r2SCAN gives NaLiS2 (C2/m) a mean electron effective mass of 0.54 m_e.

Measurements on BN (hexagonal layered, P63/mmc) find a smallest direct gap of 6.36 eV (film, 300 K, photocurrent excitation spectroscopy). HSE06 gives a sheet of BN (P-6m2) (3 layers) a computed smallest direct gap of 5.932 eV.

PBEsol predicts that the (110) surface of tetragonal ordered Sc0.5In0.5N (#123) (9.1 Å thick layer) has a mean distance to the nearest neighbour of 2.212 Å, a distance between the film's outermost nuclei of 6.934 Å and a shortest distance between two atoms of 2.140 Å.

PBEsol predicts that the (100) surface of orthorhombic Al2InAs2Sb (#44) (4.2 Å thick layer) has an electron affinity of 3.84 eV.

PBE predicts that a neutral vacant gallium site in rhombohedral GaInO3 (#161) (supercell of 40 atoms) has a net spin moment of the cell of 2.998 μB and a largest spin moment on one atom of 0.361 μB.

PET-OMat-S (machine-learned potential) gives the (010) surface of monoclinic SnGa3 (#8) (7.8 Å thick layer) a surface energy of 0.22 J/m2.

r2SCAN predicts that the (10-10) surface of hcp Ru (P63/mmc) (7.0 Å film) has a density of states within about 0.2 eV of the Fermi level of 1.349 states/eV per atom.

r2SCAN+D3(BJ) predicts that N substituting for O (site 1 of 3) in BaSrTa2O6 (P4/mmm) (1 in 24) (remark: doubtful) has a substitution energy of 1.75 eV.

PBEsol gives monoclinic ordered InBr0.25Cl0.25I0.5 (#8) (remark: doubtful) a hole mass (harmonic mean over directions) of 0.261 m_e.

PBE+U predicts that cubic ordered Fe2Al0.5Ga0.5O4 (#216) has a density of states within about 0.4 eV of the Fermi level of 0.302 states/eV per atom, a spin polarisation near the Fermi level of -100 %, a largest spin moment on one atom of 4.145 μB and an energy of mixing from Fe2AlO4 and Fe2GaO4 in the Fd-3m structure of 2.091 meV/atom.

r2SCAN gives an indium substitutional on silicon (site 1 of 2) in orthorhombic ordered Sn0.25Ge0.25Si0.5O2 (#35) (substituted fraction x = 1/4) (remark: doubtful: the moment doesn't fit the electron count, so bands are partly filled on this k-mesh) a net spin moment of the cell of 0.722 μB and a largest spin moment on one atom of 0.147 μB.

PBEsol gives a slab model of the (001) surface of ZrO2 (thickness ≈ 8 Å, Se substituted for the outermost O) an ionization energy of 5.87 eV.

PET-OMAD-S+D3(BJ) (machine-learned potential) gives the (100) surface of orthorhombic Ta2O5 (#59) (5.8 Å thick layer) (remark: doubtful) a surface energy of 1.02 J/m2.

PBE predicts that the (11-20) surface of trigonal NiCoAs2 (#164) (3.6 Å thick layer) has a density of states within about 0.2 eV of the Fermi level of 0.487 states/eV per atom.

LDA gives the (100) surface of monoclinic ScInO3 (#12) (17.2 Å thick layer) a computed smallest direct gap of 2.100 eV.

LDA gives the (11-20) surface of In2Al3P2As3 (R3m) (4.0 Å film) an electron affinity of 3.95 eV.